Calculated properties

compound, symmetry, system, method, remark, result, measured
monoclinic Zn2SeTe, "Pm, #6", -, LAK, doubtful: it includes the strain energy of another functional's geometry, energy relative to the Pm order with 56% unlike pairs 4.341 meV/atom, -
tetragonal MgFe2O4 (magnesium ferrite), "I41/amd, #141", -0.8% [100] uniaxial strain, WC, -, largest spin moment on one atom 3.857 μB, "MgFe2O4 (spinel, Fd-3m): ordered moment 2.48 μB (for Fe, Fe3+ on octahedral B site, 14 mol% Mg on A sites, neutron diffraction)"
orthorhombic Cr2MoN3, "Immm, #71", -, DFT (LDA), -, formation energy -0.6 eV/atom, -
orthorhombic ZnPb, "Pmma, #51", -, vdW-DF-cx, -, density of states within about 0.2 eV of the Fermi level 0.422 states/eV per atom; mean Fermi velocity 10.62 10⁵ m/s, -
orthorhombic Ge2SSe, "Pmn21, #31", -, GLLB-SC, -, theoretical smallest direct gap 1.724 eV, "Ge2SSe (alloy, Pnma): smallest direct gap 1.38 eV (polarised absorption and photoreflectance)"
trigonal Cd4GeSiO8, "P3m1, #156", -, PBE0@PBE, -, theoretical smallest direct gap 3.431 eV, -
monoclinic InYAl4N6, "Cm, #8", -, HSE06@PBE, -, theoretical smallest direct gap 3.433 eV, -
hexagonal GaTaC2, "P63mc, #186", -, DFT-PBEsol, -, volume 13 Å³/atom, -
rhombohedral BiAlO3, R3c, -1% biaxial strain in the (0001) plane, MACE-MPA-0 (machine-learned potential), -, "energy relative to the unstrained cell 2.742 meV/atom; mean in-plane stress, positive in tension -3.864 GPa", -
orthorhombic MgMnSeTe, "Pmm2, #25", -, WC, -, net magnetic moment 0.0 μB/atom, -
trigonal W2SeTe3, "P3m1, #156", -, HSE06@PBE, -, theoretical smallest direct gap 1.396 eV, -
orthorhombic CoNi2Ge6, "Immm, #71", -, DFT-PBEsol, -, density of states within about 0.2 eV of the Fermi level 0.357 states/eV per atom, -
CsPbBrCl2 perovskite, "P4/mmm, #123", -, DFT-PBEsol, -, volume 37 Å³/atom, -
tetragonal TaWC2, "P4/mmm, #123", -, DFT-PBEsol, -, density of states within about 0.2 eV of the Fermi level 0.394 states/eV per atom; mean Fermi velocity 8.393 10⁵ m/s, -
cubic CuRh2O4, "Fd-3m, #227", under 6 GPa pressure, DFT-PBEsol, -, volume 11 Å³/atom, "CuRh2O4 (I41/amd) at ambient pressure: volume 10.76 Å³/atom (295 K, diffraction)"
In3GaSe3S, P3m1, -1.2% biaxial strain in the (0001) plane, PBE+D3(BJ), -, lattice constant a 3.881 Å; lattice constant c 16.49 Å; density 5.274 g/cm³; mean distance to the nearest neighbour 2.574 Å; shortest distance from S to its first shell of neighbours 2.535 Å; longest distance from S to its first shell of neighbours 2.535 Å, -
cubic Li3CaGaTe4, "P-43m, #215", -, PET-OMAD-S (machine-learned potential), -, lowest optical phonon at the zone centre (negative if imaginary) 52.52 cm⁻¹, -
rhombohedral MgCN2 (magnesium carbodiimide), "R-3m, #166", -, TASK, -, hole mass (harmonic mean over directions) 1.226 m_e, -
ZrPI, -, "sheet, +2% biaxial strain in its plane", DFT-PBEsol, -, lowest optical phonon at the zone centre (negative if imaginary) 87.24 cm⁻¹, -
HfSnS2Se2, P3m1, -2.25% uniaxial strain along [11-20], DFT-HSE06, -, theoretical band gap 1.2 eV, -
tetragonal AlScTa2O8, "I-4, #82", -, MACE-MPA-0 (machine-learned potential), -, formation energy -3.1 eV/atom, -
orthorhombic BaSrZr2O6, "Amm2, #38", -, DFT-PBEsol, without LO-TO splitting, highest zone-center phonon frequency 753 cm-1, -
monoclinic TaNbO5, "Cm, #8", -, DFT-PBEsol, -, density 6.068 g/cm³; mean distance to the nearest neighbour 1.878 Å, -
orthorhombic CdCoTa2O7, "Ima2, #46", -, PBE+U, -, lattice constant a 7.356 Å; lattice constant b 10.43 Å; lattice constant c 7.433 Å, -